First-principles data

Sc<sub>3</sub>SiS<sub>2</sub> (Immm, orthorhombic) by r²SCAN -> volume 18.7 Å³ per atom
Ag<sub>7</sub>AsS<sub>6</sub> (P2<sub>1</sub>3, cubic) by r²SCAN -> volume 20.7 Å³ per atom [observed: volume = 20.52 Å³/atom (diffraction)]
Sr<sub>0.35</sub>Ca<sub>0.65</sub>MoO<sub>4</sub> (I4<sub>1</sub>/a, tetragonal), chemically disordered alloy by r²SCAN -> volume 13.5 Å³ per atom
As<sub>2</sub>S<sub>1.875</sub>O<sub>1.125</sub> (P2<sub>1</sub>/c, monoclinic), chemically disordered alloy by r2SCAN+rVV10 (remark: The cell didn't keep the structure that is given, since its atoms moved up to 1.7 Å from their sites and it was strained by 7%, so its values are those of a distorted form) -> volume 23.0 Å³ per atom
YTe3 (Cmcm) by r2SCAN+rVV10 -> volume 30.0 Å³ per atom
Mg6RuO8 (Fm-3m) by r²SCAN -> volume 10.0 Å³ per atom
Bi<sub>0.125</sub>La<sub>0.875</sub>VO<sub>4</sub> (I4<sub>1</sub>/amd, tetragonal), chemically disordered alloy by r²SCAN -> volume 15.1 Å³ per atom
Hg0.867Ge0.133Te (F-43m), random alloy by r2SCAN+rVV10 (remark: The cell didn't keep the structure that is given, since its atoms lie 0.42 Å (rms) from their sites and it was strained by 5%, so its values are those of a distorted form) -> volume 33.9 Å³ per atom